Calculated properties

HSE06 hybrid DFT run on ordered Hg₀.₄Zn₀.₆S (100) [No. 44], 5.9 Å slab finished: computed lowest direct band-gap energy E_dir = 2.638 eV
PET-MAD-S 1.6 (machine-learned potential) run on ScRhAs (001) [No. 62], 11.2 Å slab finished: surface formation energy = 1.85 J m-2
r²SCAN+SOC run on RhCu3 [I4/mmm] finished: density of states within about 0.2 eV of the Fermi energy = 0.581 states/eV per atom, mean Fermi velocity ⟨vF⟩ = 2.267 10⁵ m/s
r2SCAN meta-GGA run on CaPt₂Ga₂, slab cut parallel to the (100) plane, around 8 Å in thickness, indices relative to the ordered structure's axes, outermost Ca exchanged for Eu finished: net magnetic moment μ = 0.71 Bohr magnetons per atom
DFT (PBEsol) run on NaLuPd₆O₈ [No. 200], neutral Na-on-Pd antisite defect (Na_Pd), 32-atom host supercell, chemical potentials taken from the elemental phases finished: defect formation enthalpy ΔHf = -1.24 eV
SevenNet-0 (machine-learned potential) run on YPtAuIn [No. 216], neutral Pt-on-Y antisite defect (Pt_Y), 32-atom host supercell, chemical potentials taken from the elemental phases finished: defect formation enthalpy ΔHf = 2.43 eV
r2SCAN meta-GGA run on RbK3Na2As2 [P3m1], (11-20) surface, 10.6 Å film finished: EA = 2.30 eV
HSE06+D3 run on LuInI₆ [No. 5], 2D sheet, number of layers: 1 finished: computed energy gap = 2.78 eV
OFR2 run on Ge₃Se₄ (110) [No. 12], 14.3 Å slab finished: vacuum work function = 4.96 eV
HSE06 hybrid DFT run on Pd3AgSe6 [R3], neutral Ag-on-Pd antisite (site 1 of 3), 40-atom cell (remark: doubtful) finished: density of states within about 0.4 eV of the Fermi energy = 0.347 states/eV per atom
r2SCAN meta-GGA run on Ba₅Nb₄O₁₅ [No. 164], Cd-on-Nb substitution (Cd_Nb) (3-fold site), site fraction 1/4 finished: ΔE_sub = 11.46 eV
MEAM (force field) run on Al [No. 166] finished: atomic volume = 16.6 Å^3/atom; vs measured: Al (Fm-3m): volume 16.41 Å³/atom (diffraction)
r2SCAN meta-GGA run on CuAgIn4As2Te4 [C222] finished: bulk modulus K = 49 GPa
r2SCAN meta-GGA run on PdAuSnSb [No. 156] finished: density of states within about 0.2 eV of the Fermi energy = 0.371 states/eV per atom, mean Fermi velocity ⟨vF⟩ = 9.118 10⁵ m/s
r2SCAN meta-GGA run on Y₂GeCl₂, S-on-Cl substitution (S_Cl) in a sheet, site fraction 1/14 (remark: doubtful) finished: vacuum work function = 4.45 eV
PET-OMat-S+D3(BJ) (machine-learned potential) run on LiF₂H [No. 194], neutral native H interstitial (Hᵢ), 32-atom host supercell, chemical potentials taken from the elemental phases finished: defect formation enthalpy ΔHf = 2.95 eV
mBEEF run on CaCo₆As₄ [No. 187], Fe-on-Co substitution (Fe_Co) (11-fold site), site fraction 1/18 finished: density of states within about 0.4 eV of the Fermi energy = 0.444 states/eV per atom, spin polarization around the Fermi energy = 4.75 %, total magnetic moment per cell = 18.41 Bohr magnetons, maximum site-projected spin moment = 2.615 Bohr magnetons
HSE12s run on Ca₅Au₄In (110) [No. 123], 10.1 Å slab finished: density of states within about 0.2 eV of the Fermi energy = 0.521 states/eV per atom
HISS run on TaCrN (101̄0) [No. 157], 4.4 Å slab (remark: doubtful: this k-mesh is coarse for a metal) finished: vacuum work function = 3.74 eV
HSE06 hybrid DFT run on YCu₄In [No. 216], Ge-on-In substitution (Ge_In), site fraction 1/8 finished: computed gap between the highest occupied and lowest unoccupied levels = 0.000 eV
r2SCAN meta-GGA run on Fr₃Ag₃Sb₂ [No. 166], Cd-on-Ag substitution (Cd_Ag), site fraction 1/12 finished: length of lattice vector a = 6.838 Å, cell length c = 23.55 Å, avg. dopant–NN distance (2 neighbors) = 2.744 Å, change in cell volume per atom = 0.436 %
r2SCAN meta-GGA run on W₅Al [No. 12] finished: bulk modulus K = 270 GPa
HSE06 hybrid DFT run on Fr₂NbSeBr₅ (100) [No. 107], 15.1 Å slab finished: EA = 4.31 eV
HSE06+D3 run on NbTeSeI₂ [No. 12], 2D sheet, 2-layer-thick film finished: computed lowest direct band-gap energy E_dir = 1.781 eV
HSE12 run on thortveitite-type Mn₂V₂O₇ finished: net magnetic moment μ = 0.91 Bohr magnetons per atom
r2SCAN meta-GGA run on Ti2NbPd9 [P4/mmm], neutral Nb vacancy, 48-atom cell, from the pure elements finished: defect formation enthalpy ΔHf = -0.55 eV
MS-B86bl run on spinel Mg₂GeO₄, Ga-on-Ge substitution (Ga_Ge), site fraction 1/8 (remark: doubtful: it includes the strain energy of another functional's geometry) finished: ΔE_sub = 2.17 eV
MACE-MPA-0 (machine-learned potential) run on Ag₂HgGeO₂Te₂ [No. 5] finished: atomic volume = 22.8 Å^3/atom
r2SCAN meta-GGA run on ordered ZnSn₀.₅Si₀.₅N₂ (010) [No. 31], 11.2 Å slab finished: ionization potential (IP) = 5.39 eV
HSE06 hybrid DFT run on Ni₃Sn₂Sb₂ (010) [No. 8], 8.1 Å slab (remark: doubtful: it includes the strain energy of another functional's geometry) finished: surface formation energy = 0.94 J m-2
r²SCAN+SOC run on ordered Sn₀.₃₇₅Si₀.₆₂₅ [No. 121], In-on-Sn substitution (In_Sn) (site 2 of 2), site fraction 1/15 (remark: doubtful) finished: ΔE_sub = 0.32 eV
SCAN+rVV10 run on Mn₅BeTe₆ [No. 8] (remark: not the ground state) finished: net magnetic moment μ = 2.08 Bohr magnetons per atom